Simulation summary

Calculations on a ZnGePAs(010) slab (space group Cc, monoclinic) (film 7.8 angstroms in thickness) with r²SCAN+D3(BJ) yield a γ_surf of 0.94 J/m^2.
Calculations on Nb3MoCo3 (space group P6mm) with HSE (remark: doubtful) yield a mixing energy relative to Mo₄Co₃ and Nb₄Co₃ in the P6/mmm structure of -37.27 meV atom⁻¹.
With GGA-PBEsol, we obtain for a CsGaH₄(100) slab (space group Pnma, orthorhombic) (film 4.9 angstroms in thickness) an E_vac − E_VBM of 6.24 eV.
With r²SCAN, we obtain for a neutral H interstitial in In4NAs2Sb (space group R3m) (32-atom cell) an electronic DOS in a window of about ±0.4 eV centered on the Fermi energy of 0.122 states/eV per atom.
Calculations on substitutional Se on the P site (SeP) (site 4 of 8) in ordered In₀.₇₅Ga₀.₂₅P (space group R3m, rhombohedral) (1/24 substitution) with HSE yield a computed max. energy gap near EF of 1.070 eV and a computed occupied-unoccupied gap of 0.000 eV. Experimentally, In0.75Ga0.25P (P63mc) has a band gap of 1.6 eV (nanostructure, 10 K, photoluminescence assigned to band-to-band emission).
With r²SCAN+SOC, we obtain for neutral antisite Ga on the Pt sublattice (GaPt) in Hf₄PtGa₃ (space group Pmm2, orthorhombic) (32-atom supercell, elemental reference states) (remark: doubtful: it includes the strain energy of another functional's geometry) an E_form of 1.21 eV.
Calculations on K₂Hg₂SO₃Cl₄ (space group P2₁/m, monoclinic) with SevenNet-0 (machine-learned potential) yield a formation enthalpy of -1.31 eV per atom.
Calculations on a CsUAuTe₃(110) slab (space group Cmcm, orthorhombic) (film 8.4 angstroms in thickness) with GGA-PBEsol yield an average distance from each atom to its closest neighbor of 2.900 Å, a z_max − z_min of the slab's atomic positions of 7.463 Å and a shortest interatomic distance of 2.631 Å.
With GGA-PBEsol, we obtain for Hf3C (space group P6322) a formation enthalpy of -0.45 eV per atom.
Calculations on the (101) surface of U2SbN2 (space group I4/mmm) (7.3 Å film) with r²SCAN yield a computed energy gap of 0.00 eV.
Calculations on substitutional Co on the Pt site (CoPt) in YPt₂B (space group P3₂12, trigonal) (1/18 substitution) with HSE yield a computed occupied-unoccupied gap of 0.000 eV.
Calculations on substitutional Au on the Zn site (AuZn) (site 4 of 4) in Cd₄Zn₄Se₇Te (space group Pm, monoclinic) (1/8 substitution) with HSE12 yield a computed occupied-unoccupied gap of 0.000 eV.
Calculations on SrCaZnN2 (space group I4mm) with DFT-LDA (remark: doubtful) yield a harmonic mean of the directional hole effective masses of 0.714 mₑ.
With GGA-PBEsol, we obtain for Co₃Ga₂SnGe (space group C2/c, monoclinic) (remark: doubtful: it relaxed to a cell whose proportions differ from the given one's by over 8%) a magnetic moment of 0.10 μB/atom.
With r²SCAN+rVV10, we obtain for a TiVC(100) slab (space group I4̄m2, tetragonal) (film 8.2 angstroms in thickness) a work function of 3.84 eV.
Calculations on ScPdCu (space group Cmcm, orthorhombic) with GGA-PBEsol (remark: without LO-TO splitting) yield a top zone-centre optical mode of 246 1/cm.
With PBEsol+U, we obtain for substitutional Ag on the Co site (AgCo) in Ba₂UCoO₆ (space group Fm3̄m, cubic) (1/4 substitution) a M_tot per cell of 9.978 μB and a largest on-site spin moment of 2.570 μB.
With r²SCAN+rVV10, we obtain for Cs₂CuMnI₃Cl₃ (space group Fmm2, orthorhombic) a harmonic mean of the directional hole effective masses of 0.705 mₑ and a largest on-site spin moment of 4.251 μB.
With r²SCAN, we obtain for a CaLaRh₄In₂(112̄0) slab (space group P6̄m2, hexagonal) (film 11.3 angstroms in thickness) an average distance from each atom to its closest neighbor of 2.681 Å, a z_max − z_min of the slab's atomic positions of 9.719 Å and a shortest interatomic distance of 2.456 Å.
Calculations on the (010) surface of ZrAuAl2 (space group Cmcm) (15.3 Å film) with HISS yield a work function of 3.81 eV.
With GGA-PBEsol, we obtain for substitutional As on the S site (AsS) (site 3 of 5) in NaPS₃ (space group P2₁/m, monoclinic) (1/24 substitution) a M_tot per cell of 1 μB and a largest on-site spin moment of 0.302 μB.
With HISS, we obtain for the (100) surface of EuPdGe3 (space group I4mm) (4.4 Å film) a work function of 4.44 eV.
With GGA-PBEsol, we obtain for the (11-20) surface of PtNi3Cu2Al4 (space group P3m1) (6.0 Å film) an electronic DOS in a window of about ±0.2 eV centered on the Fermi energy of 0.542 states/eV per atom.
With r²SCAN+D3(BJ), we obtain for an InTaO₄(001) slab (space group C2/m, monoclinic) (film 13.2 angstroms in thickness) a computed energy gap of 2.95 eV.